Calculated properties

Calculations on NiAs-type SnCu (uniaxially strained by -1% along [0001]) with PBE yield a near-Fermi-level density of states (DOS, window half-width ≈ 0.2 eV) of 0.327 states/eV per atom and a mean carrier speed at the Fermi energy of 11.64 10⁵ m/s.

Calculations on RbLaO₂ in R3̄m with PET-OMAD-S (machine-learned potential) yield a G_H of 60.03 GPa, a VRH-averaged elastic modulus E of 146.9 GPa, an elastic constant C11 of 180.1 GPa, an elastic constant C12 of 50.62 GPa, an elastic constant C13 of 12.34 GPa and an elastic constant C33 of 294.4 GPa.

With PET-OMat-S (machine-learned potential), we obtain for LuPdSb in F4̄3m (constrained to the LuNiSb lattice) (remark: without LO-TO splitting) a highest Γ-point phonon frequency of 194 cm-1.

Calculations on Si-I with PBE yield a volume of 20.4 Å³/atom. Measurements on Si (Fd-3m) find a volume of 20.02 Å³/atom (diffraction).